Calculated properties

Crystal  Symmetry  experiment  Functional  Remark  Result
Cr3Pd  Pm-3n  -  GGA-PBEsol  -  formation energy 0.2 eV/atom
YNi2  Fd-3m  volume = 15.36 Å³/atom (diffraction)  r2SCAN meta-GGA  -  volume 15 Å³/atom
V6TaMn  #65  -  PET-OMat-S (machine-learned potential)  -  shear modulus (Hill average) 28.53 GPa; Young's modulus (Hill average) 81.35 GPa; Poisson's ratio (Hill average) 0.425; longitudinal speed of sound in a polycrystal 5.172 km/s; transverse speed of sound in a polycrystal 1.864 km/s; elastic Debye temperature 263.5 K
Rb2SCl4Br2  I4/mmm  -  GGA-PBEsol  -  elastic Debye temperature 167.8 K
CrMo2C2  R-3m  -  r2SCAN+rVV10  -  volume 11 Å³/atom
MgPtGa  #187  -  GGA-PBEsol  doubtful: two programs disagree under PBEsol  refractive index at 193 nm 1.398
Sc2Cr2CSi2  #12  -  r2SCAN meta-GGA  -  lattice constant a 10.29 Å; lattice constant b 3.499 Å; lattice constant c 6.702 Å; density 4.374 g/cm³; mean distance to the nearest neighbour 2.159 Å; β of the conventional cell 124.5 °
TiPtIn  #194  -  LAK  -  density of states within about 0.2 eV of the Fermi level 0.664 states/eV per atom